DFT results

According to RPBE, cubic PbF2 has a lattice parameter a of 6.099 Å. When it is measured, a = 5.951 Å (cubic, single crystal). At the MS2 level, Bi3O4Cl (C2/c, monoclinic) shows a formation energy from the elements of -1.24 eV atom⁻¹. At the LAK level, C-type Gd2O3 shows a spin magnetic moment μS on the gadolinium atom of 6.92 μB. At the revTPSS level, ErVO4 (I41/amd) shows an elastic constant C33 of 318 GPa, an elastic constant C44 of 47.2 GPa and an elastic constant C66 of 18.5 GPa. Measurements on it find a C33 of 313 GPa (Brillouin scattering), a C44 of 50.1 GPa (Brillouin scattering) and a C66 of 17.7 GPa (Brillouin scattering). At the HSE06+D3 level, Ni2NbSn (Fm-3m) shows a lattice parameter a of 6.043 Å. Experimentally, it has a = 6.16 Å (experimental value quoted from Boff 1996). At the RPBE level, pyrochlore Zr2Nd2O7 shows a vL of 6.56 km s⁻¹, a transverse acoustic velocity of 3.70 km s⁻¹ and a Debye temperature of 502 K. When it is measured, the Debye temperature is 514 K (pyrochlore, powder, calorimetric, heat capacity). At the r2SCAN level, SnNiHf half-Heusler shows a volume of 18.7 A^3/atom. When it is measured, the volume is 18.77 Å³/atom (diffraction). According to HSE06, kagome Bi5Ti3Cs has a lattice parameter a of 5.762 Å and a lattice constant c of 9.913 Å.